Computed values

ZrWMo₄N₆ [P3m1, trigonal], +2.4% strain applied along the [11̄00] axis
functional: PET-MAD-S 1.6 (machine-learned potential)
volume: 10.5 Å³ per atom

4H-SiC [P63mc], -1.5% biaxial strain in the (0001) plane
functional: PBE
volume: 10.2 Å³ per atom
experimental value: unstrained SiC (R3m): volume 10.36 Å³/atom (diffraction)

zirconium disilicide [Cmcm, orthorhombic], under biaxial strain of +0.5% in the (001) plane
functional: PBEsol
longest distance from Si to its first shell of neighbours: 2.967 Å
strain normal to the (001) plane: -0.282 %

cadmium metasilicate [Cm, monoclinic]
functional: PBEsol
volume: 11.0 Å³ per atom
experimental value: CdSiO3 (P21/c): volume 12.62 Å³/atom (293 K, diffraction)

AgLaO₂ [R3̄m, rhombohedral]
functional: SevenNet-0+D3(BJ) (machine-learned potential)
lowest optical phonon at the zone centre (negative if imaginary): 59.82 cm⁻¹

InB₂Sb₂As [P3m1, trigonal], at 6 GPa
functional: PBEsol
volume: 19.5 Å³ per atom

TiTaW₆ [Pmmm, orthorhombic], +1.6% biaxial strain in (001), no Poisson relaxation
functional: AM05
density of states within about 0.2 eV of the Fermi level: 0.545 states/eV per atom

ordered Ge₀.₇₅Si₀.₂₅ [P3m1, trigonal], +2.4% [11̄00] uniaxial strain, lateral dimensions fixed
functional: PBEsol
energy relative to the unstrained cell: 5.444 meV/atom
uniaxial stress, positive in tension: 3.381 GPa

HfMoN₂ [P6̄m2, hexagonal]
functional: PBE
lowest optical phonon at the zone centre (negative if imaginary): 144.5 cm⁻¹

ordered Hf₀.₈Zr₀.₂Se₂, two-dimensional crystal
functional: PBEsol
electron affinity: 5.09 eV

Th₂InH₄ [I4/mcm, tetragonal]
functional: r2SCAN
elastic constant C33: 219.2 GPa
elastic constant C44: 58.77 GPa
Poisson's ratio (Hill average): 0.235
longitudinal speed of sound in a polycrystal: 4.348 km/s
transverse speed of sound in a polycrystal: 2.560 km/s
elastic Debye temperature: 348.9 K

ordered Mg₀.₅Zn₀.₅ [P6̄m2, hexagonal], under biaxial strain of +0.75% in the (0001) plane
functional: r2SCAN
lowest optical phonon at the zone centre (negative if imaginary): 140.3 cm⁻¹

Sr₂HfSnO₆ [I4/m, tetragonal]
functional: HSE06@PBE
computed band gap: 5.97 eV

ZrSi₃C₄ [P3m1, trigonal]
functional: r2SCAN
mean electron mass: 0.66 electron masses

TaNb₂P₃ [C2, monoclinic]
functional: BLYP
remark: doubtful: the gap is so narrow that the bands may be crossed or inverted
computed smallest direct gap: 0.115 eV

K2OsBr6 [Fm-3m], -2% uniaxial strain along [001]
functional: RPBE
density of states within about 0.2 eV of the Fermi level: 0.527 states/eV per atom
spin polarisation near the Fermi level: -98.52 %
largest spin moment on one atom: 1.310 μB

ordered In₀.₅Al₀.₅P [P4̄m2, tetragonal]
functional: GW (G0W0 from PBEsol)
computed band gap: 2.17 eV
experimental value: In0.5Al0.5P (alloy, F-43m): smallest direct gap 2.61 eV (film, 6e+17 carriers per cm³, p-type cladding layer in laser structure, photoreflectance)

Cs₂SnCdI₆ [P4/m, tetragonal], +1.5% biaxial strain in (100), no Poisson relaxation
functional: PBE
remark: doubtful
mean electron mass: 0.35 electron masses

ordered Pd₂In₀.₅Ga₀.₅ [P6̄m2, hexagonal]
functional: MACE-MPA-0 (machine-learned potential)
volume: 16.2 Å³ per atom

CdSnO₂ [P4mm, tetragonal], at 3 GPa
functional: r2SCAN+D3(BJ)
lowest optical phonon at the zone centre (negative if imaginary): 115.5 cm⁻¹

Ga₅AlAs₆ [Cm, monoclinic]
functional: GFN1-xTB (tight binding)
elastic Debye temperature: 283.8 K

AuGaSn [I4mm, tetragonal]
functional: SCAN
density of states within about 0.2 eV of the Fermi level: 0.413 states/eV per atom
mean Fermi velocity: 11.33 10⁵ m/s

Br₂Cl₃F₃ [Cm, monoclinic], under biaxial strain of +0.75% in the (001) plane
functional: LDA
remark: doubtful: it relaxed to a cell whose proportions differ from the given one's by over 8%
computed band gap: 1.38 eV

Ag6InSn [P4/mmm]
functional: PET-OMAD-S (machine-learned potential)
lowest optical phonon at the zone centre (negative if imaginary): 65.99 cm⁻¹